Q: What does PBEsol give for LaZr3N4 in Pm-3m (remark: without LO-TO splitting)?
A: The highest zone-center phonon frequency is 567 cm⁻¹.

Task: estimate the r²SCAN result for PbSn4SeTe4 in I4mm.
Answer: lattice constant a 4.494 Å, lattice constant c 32.05 Å, density 6.523 g/cm³, mean distance to the nearest neighbour 2.984 Å, shortest distance from Te to its first shell of neighbours 3.000 Å and longest distance from Te to its first shell of neighbours 3.545 Å

Task: estimate the SOGGA result for wurtzite-derived Zn2PN3.
Answer: calculated smallest direct gap 3.336 eV

Task: estimate the PBEsol result for RbAg3Te2 in P-3m1 (biaxially strained by +1.6% in the (0001) plane).
Answer: lowest optical phonon at the zone centre (negative if imaginary) 41.95 cm⁻¹, mean electronic relative permittivity 6.009, long-wavelength refractive index (mean over directions) 2.451 and birefringence (extraordinary less ordinary index) -0.164

Task: estimate the LDA result for Ca2AuO2I in R-3m (remark: doubtful: it includes the strain energy of another functional's geometry).
Answer: formation energy -2.2 eV per atom

In experiments on Ni8N (Fm-3m), a = 7.25 Å (film, electron diffraction).
Task: estimate the r²SCAN result for Ni8N in Fm-3m.
Answer: density 8.795 g/cm³, mean distance to the nearest neighbour 1.994 Å, lattice constant a 7.148 Å and mean distance from the Ni site to its first shell of neighbours 2.390 Å

Task: estimate the PBEsol result for Ag3Ga in Pm-3m.
Answer: density of states within about 0.2 eV of the Fermi level 0.321 states/eV per atom, mean Fermi velocity 11.03 10⁵ m/s, Drude plasma energy (mean over directions) 8.259 eV and resistivity times mean free path, ρλ (mean over directions) 8.528 10⁻¹⁶ Ω m²

Q: What does rVV10 give for Ni4TeS3 in Pm (-0.75% uniaxial strain along [100])?
A: The lowest optical phonon at the zone centre (negative if imaginary) is 69.21 cm⁻¹.

Task: estimate the r²SCAN+D4 result for LiLuC2O6 in R-3 (uniaxial [0001] strain of +0.8%) (remark: without LO-TO splitting).
Answer: highest zone-center phonon frequency 1449 cm⁻¹

Task: estimate the SCAN+rVV10 result for NbCoGa2 in P4/mmm (uniaxial [100] strain of -1%).
Answer: density of states within about 0.2 eV of the Fermi level 0.380 states/eV per atom, mean Fermi velocity 5.100 10⁵ m/s, spin polarisation near the Fermi level -4.56 % and largest spin moment on one atom 0.874 μB

Task: estimate the r²SCAN-L result for In2AlN3 in I-4m2 (biaxially strained by +0.75% in the (001) plane).
Answer: volume 14 Å³ per atom

Task: estimate the PBEsol result for Au2CuSn in R3m (biaxially strained by -1.5% in the (10-10) plane) (remark: doubtful).
Answer: energy relative to the unstrained cell 1.630 meV/atom

Q: What does MACE-MPA-0+D3(BJ) (machine-learned potential) give for As4Se5 in P2_1/m (1.5 GPa)?
A: The lowest optical phonon at the zone centre (negative if imaginary) is 16.32 cm⁻¹.

Task: estimate the PBEsol result for In2Ga2SbAs3 in P3m1.
Answer: volume 27 Å³ per atom

Q: What does r²SCAN give for ZrAuIn in F-43m (-2.25% biaxial (111) strain at constant perpendicular cell length)?
A: The mean distance to the nearest neighbour is 2.752 Å, the shortest distance from In to its first shell of neighbours is 2.752 Å and the longest distance from In to its first shell of neighbours is 2.783 Å.

Q: What does r²SCAN+D3(BJ) give for HfTiS4 in P-3m1 (biaxially strained by +3.6% in the (0001) plane)?
A: The volume is 22 Å³ per atom.